Simulation summary

r²SCAN gives a neutral arsenic interstitial (As$_{\mathrm{i}}$) in rhombohedral InAlAsSb [R3m] (28-atom supercell, elemental reference states) an energy of formation of 2.70 eV.

r²SCAN gives a neutral strontium vacancy defect (Vac$_{\mathrm{Sr}}$) (14-fold site) in hexagonal Sr$_5$Ga$_5$Bi [P$\bar{6}$m2] (supercell of 33 atoms) an average outward relaxation of the first-neighbor shell around the defect of -0.130 Å and a maximum host-atom displacement of 0.703 Å.

HSE06 predicts that the (001) surface of Y3Ge2Si2 [C2/m] (6.7 Å film) has a near-Fermi-level density of states (DOS, window half-width ≈ 0.2 eV) of 0.457 states/eV per atom.

DD-PBE0 predicts that a neutral zirconium vacancy defect (Vac$_{\mathrm{Zr}}$) (site 1 of 2) in monoclinic ZrS$_2$ [C2/m] (supercell of 36 atoms) has a theoretical largest energy gap near the Fermi level of 1.905 eV and a theoretical highest occupied to lowest unoccupied eigenvalue gap of 1.905 eV. In experiments on undoped ZrS2 (phase not stated), the band gap is 1.68 eV (indirect).

GGA-PBEsol gives a (10$\bar{1}$0)-oriented hexagonal Sr$_2$Au$_3$Ga$_6$ surface [P$\bar{6}$2m] (6.8 Å slab) a surface energy γ of 0.93 J/m^2.

HSE06 gives a (001)-oriented orthorhombic BaCrO$_4$ surface [Cmcm] (4.0 Å slab) a theoretical energy band gap of 4.41 eV. Experimentally, bulk BaCrO4 (Pnma) has a band gap of 2.63 eV (powder, UV-visible diffuse reflectance).

r2SCAN+rVV10 gives the (10-11) surface of Ir4Ni [R-3m] (9.3 Å film) a surface energy γ of 3.44 J/m^2.

HSE06 gives a neutral Se-on-Te antisite (next to 1 Cd and 3 Hg) in Cd2Hg3Se2Te3 [Cm] (30-atom cell, from the pure elements) (remark: doubtful: it includes the strain energy of another functional's geometry) an energy of formation of -0.14 eV.

HSE06 gives tetragonal BaMgPb [P4/nmm] a theoretical energy band gap of 0.00 eV.

HSE06 predicts that a (110)-cut slab of Ta$_3$Cr (t ≈ 9 Å, outermost Cr atoms replaced with W) has a work function Φ of 4.97 eV.

r²SCAN predicts that a neutral palladium-on-platinum antisite (Pd$_{\mathrm{Pt}}$) in rhombohedral Sc$_4$Pt$_2$PdCu [R$\bar{3}$m] (32-atom supercell, elemental reference states) has an energy of formation of 0.93 eV.

PBEsol+SOC gives IrCo2 [C2/m] a theoretical energy band gap of 0.00 eV.

r²SCAN gives chromium on the platinum site (Cr$_{\mathrm{Pt}}$) in monoclinic Sr$_3$CuPtO$_6$ [C2/c] (substituted fraction x = 1/4) (remark: not the ground state) a total spin magnetic moment of the cell of 6 μB and a largest atomic spin magnetic moment of 1.765 μB.

HSE06 gives a neutral Ir vacancy in Sc4Ir2Pt [R-3m] (28-atom cell, from the pure elements) (remark: doubtful: it includes the strain energy of another functional's geometry) an energy of formation of 3.00 eV.

HISS gives a (100)-oriented triclinic KHSe$_3$ surface [P$\bar{1}$] (18.9 Å slab) (remark: doubtful: it includes the strain energy of another functional's geometry) a surface energy γ of 0.10 J/m^2.

SG4 predicts that a (100)-oriented tetragonal Pt$_8$Al surface [I4/mmm] (12.4 Å slab) has a near-Fermi-level density of states (DOS, window half-width ≈ 0.2 eV) of 1.163 states/eV per atom.